Simulation summary

Co2Al5 [P63/mmc]
functional: revTPSS
volume: 13.4 Å³/atom
measured: volume 13.67 Å³/atom (diffraction)

NaNO2 [Imm2]
functional: vdW-DF3-opt2
E$_{form}$: -1.00 eV atom⁻¹
measured: formation enthalpy -359 kJ/mol, or -0.93 eV/atom (rhombic, 298 K)

jadarite NaLiHSiB$_{3}$O$_{8}$
functional: vdW-DF3-opt2
volume: 9.8 Å³/atom
measured: volume 9.90 Å³/atom (298 K, diffraction)

orthorhombic Al$_{2}$W$_{3}$O$_{12}$
functional: GGA-PBE
C$_{33}$: 136 GPa
C$_{44}$: 48.8 GPa
C$_{66}$: 35.2 GPa